Simulation summary

According to PBE, a (110)-oriented surface of TiMoN [#109] (5.9 Å film) has a work function φ of 3.07 eV. According to PBEsol, a (110)-oriented surface of ScZrGa2 [#47] (4.8 Å film) has a work function φ of 3.93 eV. According to r²SCAN, a (11-20)-oriented surface of dicalcium nitride [#166] (5.4 Å film) has a work function φ of 2.38 eV. When Ca2N (R-3m) is measured, the work function is 3.5 eV (photoemission). At the PBE+SOC level, a (0001)-cut slab of bismuth (about 8 Å thick, with Sn for the outermost Bi) shows a work function φ of 4.10 eV.